DFT results

compound, space group, theory, remark, formation energy [eV per atom], experiment
Hg4Te2SeS, Cm, GGA-PBEsol, -, -0.03, -
Zn5Se4Te, I-4m2, GGA-PBE, -, -0.65, -
B1 GaP, -, r2SCAN meta-GGA, doubtful: it includes the strain energy of another functional's geometry, -0.04, "GaP (zincblende, F-43m): formation enthalpy -102.5 kJ/mol (300 K)"
Hg2SSe, P3m1, GGA-PBE, -, -0.19, -
ScCuSi, P-62m, GGA-PBEsol, doubtful: it includes the strain energy of another functional's geometry, -0.72, -
HfMo2, Fd-3m, GGA-PBE, -, -0.17, "formation enthalpy -19.2 kJ/mol (powder, high-temperature direct synthesis calorimetry)"
AlBP2, Amm2, PBE+D3(BJ), -, 0.21, -
RuCo2NiSi8, C2/m, DFT-LDA, doubtful: it includes the strain energy of another functional's geometry, -0.51, -
HfGeN2, C2/m, r2SCAN meta-GGA, -, -0.73, -
Ti3Mo5N8, Pmm2, revPBE, doubtful: it includes the strain energy of another functional's geometry, -0.96, -
ZrTi7N8, C2/m, rSCAN, doubtful: it includes the strain energy of another functional's geometry, -1.97, -
anatase (TiO2), -, SCAN, doubtful: it includes the strain energy of another functional's geometry, -3.40, "formation enthalpy -938.7 kJ/mol (298 K, NIST-JANAF thermochemical tables)"
BiSbTe3, C2/m, DFT-LDA, doubtful: it includes the strain energy of another functional's geometry, -0.09, -
CoMn, Pm-3m, GGA-PBE, -, -0.02, -
Co4MgGe, P-6m2, SevenNet-l3i5 (machine-learned potential), -, 0.02, -
As4SeS, P-3m1, MACE-MPA-0 (machine-learned potential), doubtful: it includes the strain energy of another functional's geometry, -0.02, -